Simulation summary

tetragonal Pb2CsBr5; rev-vdW-DF2; bulk modulus 18 GPa; vs experiment: bulk modulus = 11.5 GPa (tetragonal layered, high-pressure diffraction)
FeB-type HfSi (Pnma); r²SCAN; energy required to separate the solid into free neutral atoms 6.37 eV/atom
zinc-blende indium antimonide; BLYP; sound velocity, longitudinal 3.26 km/s; shear wave velocity 1.90 km/s; characteristic Debye temperature Θ 183 K; vs experiment: longitudinal speed of sound = 3.4 km/s, transverse speed of sound = 1.91 km/s (293 K), Debye temperature = 205 K (from elastic constants, ultrasonic elastic constants at low temperature)
orthorhombic ZnHoCsTe3 (Cmcm); LDA; volume per atom 33.0 A^3/atom; vs experiment: volume = 35.31 Å³/atom (153 K, diffraction)